With PBE+U, we obtain for GdPm4Al15 (R-3m, no. 166) a cell parameter a of 6.227 Å and a unit cell dimension c of 36.33 Å.

With PBE+D3(BJ), we obtain for rhombohedral indium(II) selenide (+2% uniaxial strain along [0001]) a cell parameter a of 4.026 Å, a unit cell dimension c of 25.40 Å, a density ρ of 5.414 g/cm3, an average nearest-neighbour interatomic distance of 2.661 Å, a shortest Se nearest-neighbour distance of 2.661 Å and a longest center-to-vertex distance in the Se coordination polyhedron of 2.661 Å. In the lab, unstrained InSe (rhombohedral, R3m) shows a density of 5.53 g/cm³. In the lab, unstrained InSe (γ-3R, R3m) shows a = 4, c = 24.946 Å (single crystal).

With DFT-PBEsol, we obtain for LuGaO3 (P6_3/mmc, no. 194) (-0.5% biaxial strain in the (0001) plane) a cell parameter a of 3.401 Å, a unit cell dimension c of 11.63 Å, a density ρ of 8.345 g/cm3, an average nearest-neighbour interatomic distance of 1.981 Å, a shortest O nearest-neighbour distance of 1.913 Å and a longest center-to-vertex distance in the O coordination polyhedron of 1.963 Å. Experiment gives unstrained LuGaO3 (phase not stated) a density of 8.8 g/cm³.

With DFT-PBE, we obtain for Dy18MnFe2Bi6 (Amm2) a cell parameter a of 4.217 Å, a lattice constant b of 43.33 Å and a unit cell dimension c of 8.333 Å.

Calculations on Nb4VSe8 (P6_3/mmc, no. 194) with DFT-r2SCAN yield a cell parameter a of 6.974 Å, a unit cell dimension c of 12.82 Å, a density ρ of 6.484 g/cm3, an average nearest-neighbour interatomic distance of 2.565 Å, a shortest Se nearest-neighbour distance of 2.554 Å and a longest center-to-vertex distance in the Se coordination polyhedron of 2.632 Å. Measurements on Nb4VSe8 (P63/mmc) find c = 12.66 Å (Co1/4NbSe2 type, powder).

Calculations on K2NiF4-type distrontium stannate (I4/mmm, no. 139) (+1% biaxial strain in the (001) plane) with DFT-PBEsol yield a cell parameter a of 4.104 Å, a unit cell dimension c of 12.48 Å, a density ρ of 5.657 g/cm3, an average nearest-neighbour interatomic distance of 2.144 Å, a shortest Sr nearest-neighbour distance of 2.373 Å and a longest center-to-vertex distance in the Sr coordination polyhedron of 2.373 Å. As measured, unstrained Sr2SnO4 (K2MgF4 type, I4/mmm) has a = 4.037, c = 12.53 Å.

With DFT-PBEsol, we obtain for Pb2SnSe3 (I4/mmm, no. 139) (at 4 GPa) a cell parameter a of 4.188 Å, a unit cell dimension c of 17.77 Å, a density ρ of 8.205 g/cm3, an average nearest-neighbour interatomic distance of 2.931 Å, a shortest Sn nearest-neighbour distance of 2.901 Å and a longest center-to-vertex distance in the Sn coordination polyhedron of 2.961 Å.

With r2SCAN+D3(BJ), we obtain for WMo2ReS8 (Cm, no. 8) a cell parameter a of 25.23 Å, a lattice constant b of 3.164 Å, a unit cell dimension c of 5.503 Å, a density ρ of 6.341 g/cm3, an average nearest-neighbour interatomic distance of 2.391 Å and an interaxial angle β in the conventional cell of 102.6 degrees.

With PBE+D3(BJ), we obtain for 2H-WSe2 (P63/mmc) (-3.6% uniaxial strain along [0001]) a cell parameter a of 3.290 Å, a unit cell dimension c of 12.33 Å, a density ρ of 9.823 g/cm3, an average nearest-neighbour interatomic distance of 2.532 Å, a shortest Se nearest-neighbour distance of 2.532 Å and a longest center-to-vertex distance in the Se coordination polyhedron of 2.532 Å. When unstrained WSe2 (2H, P63/mmc) is measured, a = 3.286 Å. When unstrained WSe2 (hexagonal, P63/mmc) is measured, the density is 9 g/cm³.

Calculations on La3GdO4Br4 (P4mm, no. 99) with PBE+U yield a cell parameter a of 4.041 Å and a unit cell dimension c of 17.79 Å.

Calculations on La2Bi (I4/mmm, no. 139) (+0.75% biaxial strain in the (001) plane) with DFT-PBEsol yield a cell parameter a of 4.659 Å, a unit cell dimension c of 18.24 Å, a density ρ of 8.166 g/cm3, an average nearest-neighbour interatomic distance of 3.326 Å, a shortest Bi nearest-neighbour distance of 3.342 Å and a longest center-to-vertex distance in the Bi coordination polyhedron of 3.434 Å.

With DFT-PBEsol, we obtain for Pb3HgVP4 (P-43m) (at 6 GPa) a cell parameter a of 6.029 Å, a density ρ of 7.556 g/cm3, an average nearest-neighbour interatomic distance of 2.479 Å, a shortest V nearest-neighbour distance of 2.192 Å, a longest center-to-vertex distance in the V coordination polyhedron of 2.192 Å and a volumetric strain of -8.702 %.

With DFT-PBEsol, we obtain for TiSiO4 (C2) (+1.5% biaxial strain in the (001) plane) a cell parameter a of 5.682 Å, a lattice constant b of 9.842 Å, a unit cell dimension c of 8.942 Å, a density ρ of 1.859 g/cm3, an average nearest-neighbour interatomic distance of 1.671 Å and a shortest Ti nearest-neighbour distance of 1.799 Å.

Calculations on h-boron nitride (P6_3/mmc, no. 194) (+1.5% uniaxial strain along [1-100]) with rev-vdW-DF2 yield a cell parameter a of 2.536 Å, a unit cell dimension c of 6.554 Å, a density ρ of 2.278 g/cm3, an average nearest-neighbour interatomic distance of 1.454 Å, a shortest N nearest-neighbour distance of 1.454 Å and a longest center-to-vertex distance in the N coordination polyhedron of 1.466 Å. As measured, unstrained BN (graphite-like, P63/mmc) has a density of 2.25 g/cm³ (crystal specific gravity). As measured, unstrained BN (hexagonal, P63/mmc) has a = 2.507 Å.

With DFT-PBE, we obtain for tetragonal zirconium(IV) oxide (-1% biaxial strain in the (001) plane) a cell parameter a of 3.587 Å, a unit cell dimension c of 5.304 Å, a density ρ of 5.998 g/cm3, an average nearest-neighbour interatomic distance of 2.070 Å, a shortest Zr nearest-neighbour distance of 2.070 Å and a longest center-to-vertex distance in the Zr coordination polyhedron of 2.070 Å. As measured, unstrained ZrO2 (tetragonal, P42/nmc) has a = 5.11 Å (face-centred fluorite-type cell) and a density of 6.1 g/cm³.

With DFT-PBEsol, we obtain for ordered Ba0.5Ca0.5Sb2O6 (P-31m, no. 162) a cell parameter a of 5.305 Å, a unit cell dimension c of 10.81 Å, a density ρ of 5.398 g/cm3 and an average nearest-neighbour interatomic distance of 2.066 Å.

With DFT-PBEsol, we obtain for InNbO2S2 (P2_1, no. 4) (-1.6% biaxial strain in the (001) plane) a cell parameter a of 5.656 Å, a lattice constant b of 5.594 Å, a unit cell dimension c of 5.856 Å, a density ρ of 5.466 g/cm3, an average nearest-neighbour interatomic distance of 2.162 Å and a shortest S nearest-neighbour distance of 2.559 Å.

With PBE+U, we obtain for Cu3CrMn2O6 (C2/m, no. 12) a cell parameter a of 5.523 Å, a lattice constant b of 9.028 Å, a unit cell dimension c of 5.952 Å and an interaxial angle β in the conventional cell of 105.8 degrees.

With DFT-PBEsol, we obtain for Mo4HgPb (C2/m, no. 12) a cell parameter a of 10.01 Å, a lattice constant b of 3.317 Å, a unit cell dimension c of 6.599 Å, a density ρ of 12.70 g/cm3, an average nearest-neighbour interatomic distance of 2.733 Å and an interaxial angle β in the conventional cell of 109.2 degrees.

With DFT-PBE, we obtain for ordered Sn0.5Si0.5C (P-4m2, no. 115) (+0.8% biaxial strain in the (001) plane) a cell parameter a of 3.353 Å, a unit cell dimension c of 4.731 Å, a density ρ of 5.331 g/cm3, an average nearest-neighbour interatomic distance of 2.003 Å, a shortest Si nearest-neighbour distance of 1.948 Å and a longest center-to-vertex distance in the Si coordination polyhedron of 1.948 Å.

Calculations on PbWO5 (Pmm2, no. 25) (at 8 GPa) with DFT-r2SCAN yield a cell parameter a of 3.789 Å, a lattice constant b of 13.52 Å, a unit cell dimension c of 3.831 Å, a density ρ of 7.971 g/cm3, an average nearest-neighbour interatomic distance of 1.900 Å and a mean distance d_avg of the 5 nearest atoms from the Pb site of 2.097 Å.

With DFT-r2SCAN, we obtain for ordered Zr0.25Ti0.75Si0.5Ge0.5 (Pm, no. 6) (-1.6% biaxial strain in the (010) plane) a cell parameter a of 5.062 Å, a lattice constant b of 3.722 Å, a unit cell dimension c of 7.159 Å, a density ρ of 5.735 g/cm3, an average nearest-neighbour interatomic distance of 2.525 Å and a shortest Zr nearest-neighbour distance of 2.617 Å.

Calculations on GdZnAs (P2_1/m, no. 11) with PBE+U yield a cell parameter a of 6.931 Å, a lattice constant b of 4.032 Å, a unit cell dimension c of 9.032 Å and an interaxial angle β in the conventional cell of 90.10 degrees.

With DFT-PBEsol, we obtain for MnFeCoNi (Pmm2) a cell parameter a of 2.437 Å, a lattice constant b of 3.474 Å, a unit cell dimension c of 4.886 Å, a density ρ of 9.168 g/cm3, an average nearest-neighbour interatomic distance of 2.396 Å and a shortest Co nearest-neighbour distance of 2.409 Å.

With DFT (LDA), we obtain for GeSi5 (C2/m, no. 12) (-4.5% uniaxial strain along [010]) a cell parameter a of 14.40 Å, a lattice constant b of 3.660 Å, a unit cell dimension c of 9.254 Å, a density ρ of 3.014 g/cm3, an average nearest-neighbour interatomic distance of 2.315 Å and a shortest Ge nearest-neighbour distance of 2.337 Å.

Calculations on Mn3Ru4AgO12 (Im-3, no. 204) with PBE+U yield a cell parameter a of 7.573 Å.

With DFT-r2SCAN, we obtain for SiGa (I-4m2, no. 119) a cell parameter a of 4.975 Å, a unit cell dimension c of 2.717 Å, a density ρ of 4.829 g/cm3, an average nearest-neighbour interatomic distance of 2.579 Å and a minimum distance from Ga to any other atom of 2.579 Å.

With DFT-PBEsol, we obtain for NaHF2 (R-3m) (-1.2% uniaxial strain along [0001]) a cell parameter a of 3.507 Å, a unit cell dimension c of 13.61 Å, a density ρ of 2.130 g/cm3, an average nearest-neighbour interatomic distance of 1.436 Å, a shortest Na nearest-neighbour distance of 2.317 Å and a longest center-to-vertex distance in the Na coordination polyhedron of 2.317 Å. As measured, unstrained NaHF2 (R-3m) has a = 3.468, c = 13.76 Å (298 K, X-ray powder diffraction with a tungsten internal standard) and a density of 2.14 g/cm³.

With DFT-r2SCAN, we obtain for Mg4S3Te (Pm) a cell parameter a of 9.725 Å, a lattice constant b of 4.173 Å, a unit cell dimension c of 9.896 Å, a density ρ of 2.660 g/cm3, an average nearest-neighbour interatomic distance of 2.494 Å and an interaxial angle β in the conventional cell of 93.72 degrees.

With DFT-r2SCAN, we obtain for ordered CoGe0.5Si0.5 (P2_1, no. 4) (-1.5% uniaxial strain along [100]) a cell parameter a of 4.410 Å, a lattice constant b of 4.498 Å, a unit cell dimension c of 4.512 Å, a density ρ of 8.112 g/cm3, an average nearest-neighbour interatomic distance of 2.311 Å and a shortest Ge nearest-neighbour distance of 2.323 Å.

With DFT-PBE, we obtain for HfGeS4 (Cmmm) (at 1 GPa) a cell parameter a of 8.290 Å, a lattice constant b of 8.500 Å, a unit cell dimension c of 3.603 Å, a density ρ of 4.962 g/cm3, an average nearest-neighbour interatomic distance of 2.436 Å and a mean distance d_avg of the 6 nearest atoms from the Ge site of 2.438 Å.

With DFT-r2SCAN, we obtain for rocksalt rubidium bromide (Fm-3m, no. 225) (at 1 GPa) a cell parameter a of 6.788 Å, a density ρ of 3.512 g/cm3, an average nearest-neighbour interatomic distance of 3.394 Å, a shortest Br nearest-neighbour distance of 3.394 Å, a longest center-to-vertex distance in the Br coordination polyhedron of 3.394 Å and a volumetric strain of -5.883 %. Experimentally, RbBr (Fm-3m) at ambient pressure has a density of 3.35 g/cm³ (single crystal, 300 K). Experimentally, RbBr (rock-salt, Fm-3m) at ambient pressure has a = 6.85 Å (298 K).